Crystal  Space group  Case  Functional  Remark  Computed band-gap energy [eV]  observed
Hf1 O6 Sn1 Ti1  P312  at 4.5 gigapascals  mTASK  -  3.4  -
Mg1 Se2  Pnnm  -  HSE  -  2.1  -
Al1 B3 N4  Cm  uniaxially strained by -0.8% along [100]  RS-DDH  -  4.2  -
LaScIr  P4/nmm  -  GGA-PBEsol  -  0.0  -
Al4 In1 P3 Se3  Pmm2  -  RS-DDH  -  2.1  -
Cl4 Ga1 Se1 Ta1  C2  -  HSE  -  2.5  -
Al5 Ir4 Mo1  P4/mmm  -  GGA-PBEsol  -  0.0  -
Li1 O8  C2  (001) biaxial strain, ε = -1.6%  HSE  -  0.0  -
HfZrZn2  P4mm  -  GGA-PBEsol  -  0.0  -
beta′-MoO3  P21/c  +4.5% shear strain between [010] and [001]  r²SCAN  -  2.0  unstrained MoO3 (orthorhombic, Pnma): band gap 3.03 eV (powder, UV-vis diffuse reflectance)
Bi2 Mg4 O1  I4/mmm  -  r²SCAN  -  0.2  -
S2 Sc2 Te1  Immm  -  DD-r2SCANH  -  1.7  -
Pd3 Pt1 Sr2  R-3m  (10-10) biaxial strain, ε = +0.8%  r²SCAN  -  0.0  -
Br6 Sr1 Th1  R-3  -  HSE  -  5.5  -
Ba1 O3 Sn2  C2/c  -  DD-PBE0  -  2.1  -
monoclinic AgCNS  -  +4.5% [010]/[100] shear strain  optB86b-vdW  doubtful: it relaxed to a cell whose proportions differ from the given one's by over 8%  2.2  AgCNS (C2/c): band gap 3.4 eV (powder, nanostructure, diffuse reflectance)
Hf1 O4 Sr2  Pbam  -  HSE  -  5.0  -
Cd4 Hg1 Se5  R3m  -  vdW-DF3-opt1  -  0.0  -
Cu1 S7 Sn1 Y3  P63  -  r2SCAN+SOC  -  1.9  -
Al1 As1 B2 P2  I-4m2  (001) biaxial strain, ε = +1%  evGW0@r2SCAN  -  1.6  -
Au5 Nb1  P2/m  -  HSE  -  0.0  -
In4PSb3  R3m  on the lattice of Ga4PSb3  HSE  doubtful  0.2  -
Be2Zn2TeSe3  Pm  -2% biaxial strain in the (100) plane  HSE12  -  2.5  -
Al1 Ca3 Ga2 Nb1 O14 Si2  C2  uniaxially strained by +1% along [100]  HSE  -  5.4  -
Ca5B3O9F  Cm  -0.75% uniaxial strain along [010]  DD-r2SCANH  -  8.1  -
W3TiCN3  P4mm  -  HSE  -  0.0  -
Ga1 In1 Sb2 Se2  Pm  -  DSH  -  1.6  -
RbBiO2  C2/c  -  DSH  -  4.3  -
Ta2NbC2N  Cm  -  HISS  -  0.0  -
As1 Cd4 Cs1 P2  P4/mmm  -  HSE  -  1.1  -
Cd4 Te5 Zn1  I-4m2  -  B1WC  -  1.5  Cd0.8Zn0.2Te (alloy, F-43m): optical gap 1.57 eV (300 K, transmission cut-on energy, optical transmission)
AlB3P2As2  P3m1  -  MN15-L  -  0.0  -